Computed values

| Formula | Space group | Case | Theory | Remark | Result | measured |
|---|---|---|---|---|---|---|
| Bi2 La1 Li1 O7 | I-4m2 | - | revTPSS | doubtful | density of states within about 0.4 eV of the Fermi energy 0.090 states/eV per atom | - |
| C14 Laves phase TaCo2 | - | - | PBE | - | density of states within about 0.4 eV of the Fermi energy 1.465 states/eV per atom | - |
| Al6 Co2 Rh1 Ru3 | Cmmm | +1.6% biaxial strain in the (001) plane | LDA | - | density of states within about 0.4 eV of the Fermi energy 0.644 states/eV per atom | - |
| C3 Mo1 N3 Nb5 | P3m1 | -1.5% biaxial strain in the (0001) plane | PBE | - | density of states within about 0.4 eV of the Fermi energy 0.409 states/eV per atom; ΔE vs. the undeformed cell 10.33 meV/atom; direction-averaged in-plane stress σ_ip (positive for tension) -10.16 GPa | - |
| Mo2 Nb1 S8 W1 | Pmm2 | -1% biaxial strain in the (010) plane | r²SCAN+D3(BJ) | - | density of states within about 0.4 eV of the Fermi energy 0.213 states/eV per atom; ΔE vs. the undeformed cell 3.255 meV/atom; direction-averaged in-plane stress σ_ip (positive for tension) -2.865 GPa | - |
| Al10 Co1 W1 | R-3 | - | PBEsol | doubtful | density of states within about 0.4 eV of the Fermi energy 0.472 states/eV per atom | - |
| Co1 Fe2 Mn1 Ni8 | C2/m | - | RPBE | - | density of states within about 0.4 eV of the Fermi energy 0.821 states/eV per atom; spin polarization around the Fermi energy -43.35 %; maximum local spin moment 3.151 Bohr magnetons | - |
| Ta2NbC3 | C2/m | C2/m order | PBE | - | density of states within about 0.4 eV of the Fermi energy 0.335 states/eV per atom; energy per atom referenced to the Immm atomic arrangement 0.326 meV/atom | - |
| Ni1 Si1 | P4/mmm | - | PBE+SOC | - | density of states within about 0.4 eV of the Fermi energy 0.330 states/eV per atom | - |
| Se8 Sn3 Zr1 | R-3m | - | PBEsol | doubtful | density of states within about 0.4 eV of the Fermi energy 0.268 states/eV per atom | - |
| Sn4S3Se2Te3 | Pm | -3.6% uniaxial strain along [010] | r2SCAN | - | density of states within about 0.4 eV of the Fermi energy 0.267 states/eV per atom | - |
| C2 Si1 W1 | P3m1 | - | PBEsol | - | density of states within about 0.4 eV of the Fermi energy 0.335 states/eV per atom | - |
| S3 Se5 Ti3 W1 | Pm | +2.25% biaxial strain in the (001) plane | optB86b-vdW | - | density of states within about 0.4 eV of the Fermi energy 0.565 states/eV per atom | - |
| SnSi2 | P3m1 | - | PBE | - | density of states within about 0.4 eV of the Fermi energy 0.136 states/eV per atom | - |
| Nb1 O2 | Pbca | +2% biaxial strain in the (001) plane, other dimensions held | PBE | - | density of states within about 0.4 eV of the Fermi energy 0.607 states/eV per atom; ΔE vs. the undeformed cell 14.21 meV/atom; direction-averaged in-plane stress σ_ip (positive for tension) 10.09 GPa | - |
| Ag3 As1 | P6_3cm | - | PBEsol | - | density of states within about 0.4 eV of the Fermi energy 0.244 states/eV per atom | - |
| Mo3 N4 Nb1 | P6_3mc | at 5 GPa | WC | - | density of states within about 0.4 eV of the Fermi energy 0.441 states/eV per atom | - |
| C1 Ge1 Pb2 | P3m1 | - | LDA | - | density of states within about 0.4 eV of the Fermi energy 0.382 states/eV per atom | - |
| lautite (CuAsS) | - | - | PBE | - | density of states within about 0.4 eV of the Fermi energy 0.102 states/eV per atom | - |
| Pb3Zn3S2Se4 | P4mm | - | PBE | doubtful | density of states within about 0.4 eV of the Fermi energy 0.128 states/eV per atom | - |
| Co3 Y1 | R-3m | - | LDA | - | density of states within about 0.4 eV of the Fermi energy 1.547 states/eV per atom; spin polarization around the Fermi energy -33.43 %; maximum local spin moment 1.069 Bohr magnetons | ordered moment = 0.65 μB (for Co, 50 K, neutron powder diffraction) |
| W3PtS2Se6 | P3m1 | - | GFN1-xTB (tight binding) | - | density of states within about 0.4 eV of the Fermi energy 0.217 states/eV per atom | - |
| Mo2 Re1 S8 W1 | Pmm2 | +1.5% uniaxial strain along [001] | PBE+D3(BJ) | - | density of states within about 0.4 eV of the Fermi energy 0.234 states/eV per atom; ΔE vs. the undeformed cell 2.111 meV/atom; uniaxial stress σ (positive in tension) 2.672 GPa | - |
| Nb1 O4 Ru1 | P2_1/c | - | AM05 | - | density of states within about 0.4 eV of the Fermi energy 0.318 states/eV per atom | - |